Formula; Symmetry; System; Functional; Remark; Result; expt.
Ba2LaRuO6; P-1; -; PBEsol+SOC; not the ground state; "largest single-site spin moment (m_max) 1.934 Bohr magnetons; maximum absolute m_orb over all atomic sites 0.030 Bohr magnetons"; ordered moment = 1.96 μB (powder, for Ru, neutron diffraction)
ordered Hf2.5Ti1.5Zn; Amm2; -; PET-MAD-S 1.6 (machine-learned potential); -; "S-wave velocity of the polycrystalline material 1.766 km/s; Debye temperature from elastic wave velocities 220.8 K"; -
Y2Te3; Fddd; (001) surface, film thickness 6.4 Å; DFT-PBEsol; -; electron affinity (EA) 3.76 eV; -
zinc-blende ZnS; F-43m; Pb dopant on a Zn site, on 1 of 16 sublattice sites; DFT-r2SCAN; -; ΔE_sub 2.03 eV; -
HgCa2Br6; C2/m; two-dimensional crystal, 3-layer; r2SCAN+D3(BJ); -; electron affinity (EA) 4.93 eV; -
L12 Pd3V; -; Ge dopant on a Pd site, on 1 of 24 sublattice sites; DFT (LDA); doubtful; "electronic DOS in a window of about ±0.4 eV centered on the Fermi energy 1.039 states/eV per atom; net spin magnetic moment per cell 13.07 Bohr magnetons"; -
Ru6NbTi; P4/mmm; neutral vacant Ru site (next to 4 Nb and 8 Ru), 32-atom host supercell, chemical potentials taken from the elemental phases; r2SCAN+SOC; doubtful: it includes the strain energy of another functional's geometry; formation energy 2.05 eV; -
VNbO4; C2/m; (110) surface, 7.3 Å film; N12; -; largest single-site spin moment (m_max) 1.762 Bohr magnetons; -